Computed values

compound, space group, case, method, remark, result, measured
Ba3CdO4, No. 221, -, PBE+D3, doubtful: the cell and its end members may not have kept one structure, energy of mixing from CdO and BaO in the Fm-3m structure 128.0 meV/atom, -
Ca3SiN, No. 221, -, SevenNet-l3i5 (machine-learned potential), -, volume 22.3 Å³ per atom, -
Ti2CS, No. 194, -, DFT (PBEsol), -, resistivity at 300 K 14.8 μΩ cm, "resistivity 52 μΩ cm (MAX phase, 300 K, residual resistivity ratio 2.3)"
PbAs2O6, No. 162, -, DFT (PBEsol), -, shear modulus (Hill average) 58.63 GPa; Young's modulus (Hill average) 152.0 GPa; elastic constant C11 272.0 GPa; elastic constant C12 113.2 GPa; elastic constant C13 67.26 GPa, -
cubic K3Bi, -, under 1 GPa pressure, MACE-MPA-0 (machine-learned potential), -, volume 37.4 Å³ per atom, K3Bi (P63/mmc) at ambient pressure: volume 45.17 Å³/atom (diffraction)
cubic perovskite CsCaCl3, No. 221, -, HSE06@PBE, -, calculated band gap 6.72 eV, -
half-Heusler YNiSb, -, +1.5% uniaxial deformation along [001], DFT (PBEsol), without LO-TO splitting, top optical phonon 202 cm⁻¹, -
PbSb2O6, No. 162, under 12 GPa pressure, DFT (PBEsol), without LO-TO splitting, top optical phonon 687 cm⁻¹, -
KYSe2, No. 166, constrained to the KYS2 lattice, DFT (PBEsol), -, mean distance to the nearest neighbour 2.865 Å; mean distance from the Se site to its 3 nearest neighbours 2.791 Å, -
La4Bi3Sb, No. 221, -, DFT (PBEsol), -, shear modulus (Hill average) 28.93 GPa; Young's modulus (Hill average) 73.66 GPa; highest zone-centre vibration of the computed cell 125.9 cm⁻¹; energy of mixing from LaSb and LaBi in the Fm-3m structure 2.328 meV/atom; Poisson's ratio (Hill average) 0.273; longitudinal speed of sound in a polycrystal 3.448 km/s, -
delafossite CuGaO2, No. 166, under 20 GPa pressure, PET-OMAD-S (machine-learned potential), -, volume 9.8 Å³ per atom, CuGaO2 (R-3m) at ambient pressure: volume 11.32 Å³/atom (diffraction)
PtGeO2, No. 166, -, PET-OMat-S (machine-learned potential), -, bulk modulus 141 GPa, -